First-principles data

Calculations on Cs2NaSe4Ta (space group #121) with SCAN yield a volume of 35.2 Å³ per atom.

Calculations on CsNO2 (space group C2) with DFT-LDA yield a volume of 22.2 Å³ per atom.

With GGA-PBEsol, we obtain for CoF6Tl (space group #148) a volume of 13.8 Å³ per atom.

Experimentally, Rh3V (Pm-3m) has a volume of 13.66 Å³/atom (diffraction). Calculations on Rh3V (space group #166) with GGA-PBEsol yield a volume of 13.2 Å³ per atom.

Calculations on F6LiV (space group #12) with r2SCAN meta-GGA (remark: doubtful: two programs disagree under PBEsol) yield a volume of 12.6 Å³ per atom.

Calculations on Ni3Si2 (space group #166) with GGA-PBEsol yield a volume of 11.9 Å³ per atom.

Calculations on CaAg3Al2 (space group Cmmm) with PET-OMAD-S (machine-learned potential) yield a volume of 19.0 Å³ per atom.

Calculations on ordered Zn0.5Cd0.5Te (space group #156) with r2SCAN+rVV10 yield a volume of 34.5 Å³ per atom.

With r2SCAN meta-GGA, we obtain for ordered GaP0.25Sb0.75 (space group #65) a volume of 21.9 Å³ per atom.

With HSE06 hybrid DFT, we obtain for Cd2GeSe4 (space group #82) a volume of 27.4 Å³ per atom.

With HSEsol, we obtain for C5MoSi3Ti (space group #156) a volume of 11.2 Å³ per atom.

Measurements on IF5 (C2/c) find a volume of 15.91 Å³/atom (diffraction). Calculations on iodine pentafluoride (space group #36) with PET-OMAD-S+D3(BJ) (machine-learned potential) (remark: doubtful: it relaxed to a cell whose proportions differ from the given one's by over 8%) yield a volume of 16.8 Å³ per atom.